First-principles data

Task: estimate the r2SCAN result for Na3H2I [Immm].
Answer: electron band mass 0.47 m_e

Task: estimate the HISS result for the rhombohedral Zr$_3$N$_4$(11$\bar{2}$0) surface [R$\bar{3}$m] (6.8 Å slab) (remark: doubtful: it includes the strain energy of another functional's geometry).
Answer: surface formation energy 2.21 J/m²

Q: What does HSE06 give for the (11-20) surface of Mg2Cd2Se3Te [R3m] (8.7 Å film)?
A: The ionization energy is 6.14 eV.

Q: What does r2SCAN give for the (001) surface of HfCrAl4 [Pmma] (19.7 Å film)?
A: The magnetization M is 0.37 μB per atom.

Q: What does LDA give for the (110) surface of Zr5Ru4Ni [P4/mmm] (4.5 Å film) (remark: doubtful)?
A: The D(E) averaged from about 0.2 eV below to about 0.2 eV above E$_F$ is 0.654 states/eV per atom.

Q: What does HSE06 give for the (010) surface of NiWO4 [P21/c] (9.3 Å film)?
A: The maximum site-projected spin moment is 1.730 μB.

Task: estimate the HSE06 result for the aragonite CaCO$_3$(0 0 1) surface (7.9 Å slab).
Answer: surface formation energy 0.62 J/m²
When CaCO3 (R-3c) is measured, the surface energy is 0.23 J/m² (single crystal, solid-vapour).

Task: estimate the MS-B86bl result for the rhombohedral Ru$_2$PtNiAl$_4$(11$\bar{2}$0) surface [R$\bar{3}$m] (10.5 Å slab) (remark: doubtful: it includes the strain energy of another functional's geometry).
Answer: surface formation energy 2.00 J/m²

Q: What does PBEsol give for hcp Ni [P6$_3$/mmc]?
A: The D(E) averaged from about 0.4 eV below to about 0.4 eV above E$_F$ is 1.679 states/eV per atom, the spin polarisation near the Fermi level is -66.44 % and the maximum site-projected spin moment is 0.590 μB.
Experimentally, Ni (Fm-3m) has an ordered moment of 0.6 μB (for Ni, reduced to saturation at 0 K).

Q: What does HSE06 give for the tetragonal TaNb$_2$Ge$_2$(1 0 0) surface [P4/mbm] (10.2 Å slab)?
A: The calculated VBM–CBM gap is 0.00 eV.

Q: What does r²SCAN+SOC give for WAl5 [P6322]?
A: The D(E) averaged from about 0.4 eV below to about 0.4 eV above E$_F$ is 0.166 states/eV per atom.

Task: estimate the r2SCAN result for Pt replacing Pd in cubic SrPdSi [P2$_1$3] (substituted fraction x = 1/16).
Answer: substitutional energy -0.85 eV